Simulation summary

We ran PBE+U on TiVO4 in Cmmm, No. 65 (+1.6% (100) biaxial strain) and found that its magnetization M is 0.2 μB per atom.

We ran r²SCAN on Sr2AlNbO6 in P4/mmm, No. 123 (remark: doubtful) and found that its CBM effective mass is 0.43 m_0.

We ran GGA-PBE on TaNbMo3Mn in R3m and found that its cell volume per atom is 16 Å3/atom.

Experimentally, CoPt (P4/mmm) has an ordered moment of 1.7 μB (for Co, on a powder). We ran GGA-PBEsol on L10 CoPt in P4/mmm and found that its D(E) averaged from about 0.2 eV below to about 0.2 eV above EF is 1.101 states/eV per atom, its spin polarisation near the Fermi level is -62.48 % and its largest atomic spin magnetic moment is 1.842 Bohr magnetons.

We ran r²SCAN on MgCdHgSe3 in P3m1, No. 156 and found that its computed Eg is 0.7 eV.

We ran DFT-LDA on WMoSe4 in P-6m2, No. 187 (+1.5% (0001) biaxial strain) and found that its cell volume per atom is 20 Å3/atom.

We ran DFT-LDA on Al8P7As in R3m, No. 160 and found that its hole effective mass mh* harmonically averaged over directions is 0.450 m_0.

We ran GGA-PBE on GaAlN2 in P3m1, No. 156 (+2.4% (0001) biaxial strain) and found that its cell volume per atom is 12 Å3/atom.

We ran TPSS on TaZr2CN2 in P3m1 (at 6 GPa) and found that its DOS at EF is 0.281 states/eV per atom.

When sellaite (MgF2) (-3.6% (001) biaxial strain) is calculated with PET-OMAD-S+D3(BJ) (machine-learned potential), the lowest zone-centre optic mode frequency (negative when imaginary) is -48.86 cm-1.

When GeC in Pmma is calculated with r²SCAN, the cell length a is 3.158 Å, the cell length b is 3.246 Å, the c-axis lattice parameter is 9.559 Å, the calculated density is 5.737 g/cm^3 and the mean nearest-neighbour (NN) spacing is 1.923 Å.

We ran HSE06@PBE on In2SeS in R3m, No. 160 (+1.5% (0001) biaxial strain) and found that its computed minimum direct band gap is 0.748 eV.